crystal & space group & system & method & volume [Å³ per atom] & expt. \\
\hline
hexagonal HfWCS & P-6m2 & - & r²SCAN+SOC & 13.9 & - \\
Ta2Hf3VC3 & P3m1 & - & PET-OMAD-S (machine-learned potential) & 14.3 & - \\
cubic Tl$_{3}$SO$_{4}$F & P-43m & - & r2SCAN & 19.2 & - \\
tetragonal GaPO$_{4}$ (gallium phosphate) & I-4 & +1% [110] uniaxial strain & r2SCAN & 15.1 & unstrained GaPO4 (P3121): volume 12.60 Å³/atom (173 K, diffraction) \\
cubic ordered Mg$_{0.75}$Zn$_{0.25}$O & Pm-3m & external pressure of 10 GPa & PET-OMat-S+D3(BJ) (machine-learned potential) & 9.0 & - \\
monoclinic CrGaV$_{2}$O$_{8}$ & C2/m & - & SevenNet-0 (machine-learned potential) & 12.2 & - \\
trigonal NbMo$_{2}$Se$_{2}$Te$_{4}$ & P3m1 & (0001)-plane biaxial strain: -4.5% & r²SCAN+rVV10 & 23.4 & - \\
orthorhombic InHI & Immm & - & PBEsol & 28.7 & - \\
TaMo & Imma & - & MACE-MPA-0 (machine-learned potential) & 16.8 & - \\
cubic Hf$_{2}$MnPd & Fm-3m & - & r2SCAN & 16.8 & - \\
AgAl7 & P4/mmm & - & EAM (force field) & 16.7 & - \\
tetragonal LaTaPO & P4/nmm & - & r²SCAN-L & 18.7 & - \\